When GaAl₃N₃As in #156 is calculated with r2SCAN (remark: doubtful: the k-mesh, or the interpolation on it, may be too coarse; without LO-TO splitting), the highest optical phonon frequency at Γ is 724 cm^-1. When AgPbAlTe3 in Cm is calculated with PET-OMat-S+D3(BJ) (machine-learned potential) (remark: without LO-TO splitting), the highest optical phonon frequency at Γ is 322 cm^-1. When NaCoO2 in P4/nmm is calculated with HSE06 (remark: not the ground state; doubtful: two programs disagree under PBEsol; without LO-TO splitting), the highest optical phonon frequency at Γ is 836 cm^-1. Measurements on NaCoO2 (alpha, three-layer hexagonal cell, R-3m) find a highest zone-centre phonon of 586.4 cm⁻¹ (powder, 300 K, Raman). When CuAlO2 in I-42d is calculated with r2SCAN (remark: without LO-TO splitting), the highest optical phonon frequency at Γ is 800 cm^-1. Experiment gives CuAlO2 (delafossite 3R, R-3m) a highest zone-centre phonon of 773 cm⁻¹ (powder, 300 K, Raman spectroscopy). When Cd₂Sn₂BiAs₃ in #5 is calculated with PBEsol (remark: without LO-TO splitting), the highest optical phonon frequency at Γ is 214 cm^-1. We ran PET-OMat-S (machine-learned potential) on Ga5As2Sb3 in Imm2 (remark: without LO-TO splitting) and found that its highest optical phonon frequency at Γ is 240 cm^-1. When Cs₄RbCuO₂Te in #123 (+3.38% shear, axes [110] and [001]) is calculated with HISS (remark: without LO-TO splitting), the highest optical phonon frequency at Γ is 621 cm^-1. We ran PBEsol on YGa₄AlN₆ in #156 (remark: without LO-TO splitting) and found that its highest optical phonon frequency at Γ is 756 cm^-1.